Simulation summary

Within r2SCAN, hexagonal AcHS (#194) (remark: without LO-TO splitting) is found to have a maximum zone-center phonon frequency (no LO-TO splitting) of 1059 cm⁻¹.
monoclinic Ca5FeO6 (#12) was studied in r2SCAN+U (remark: without LO-TO splitting), where its maximum zone-center phonon frequency (no LO-TO splitting) equals 491 cm⁻¹.
YZr2F11 (Ibam) was studied in r2SCAN (remark: without LO-TO splitting), where its maximum zone-center phonon frequency (no LO-TO splitting) equals 662 cm⁻¹.
Within r2SCAN+rVV10, Ba3P2O2S6 (P-3m1) (remark: has imaginary modes; without LO-TO splitting) is found to have a maximum zone-center phonon frequency (no LO-TO splitting) of 1073 cm⁻¹.
trigonal Cs3As5O9 (#157) was studied in r2SCAN (remark: has imaginary modes; without LO-TO splitting), where its maximum zone-center phonon frequency (no LO-TO splitting) equals 852 cm⁻¹.
Within r2SCAN, wurtzite cadmium(II) oxide (#186) (remark: without LO-TO splitting) is found to have a maximum zone-center phonon frequency (no LO-TO splitting) of 436 cm⁻¹. Measurements on CdO (rocksalt, Fm-3m) find a highest zone-centre phonon of 262 cm⁻¹ (infrared measurements).
Within r2SCAN+U, rhombohedral NiMn2Ti3(PO4)6 (#146) (remark: without LO-TO splitting) is found to have a maximum zone-center phonon frequency (no LO-TO splitting) of 1263 cm⁻¹.
LiSbS2 (C2/c) was studied in r2SCAN (remark: without LO-TO splitting), where its maximum zone-center phonon frequency (no LO-TO splitting) equals 299 cm⁻¹.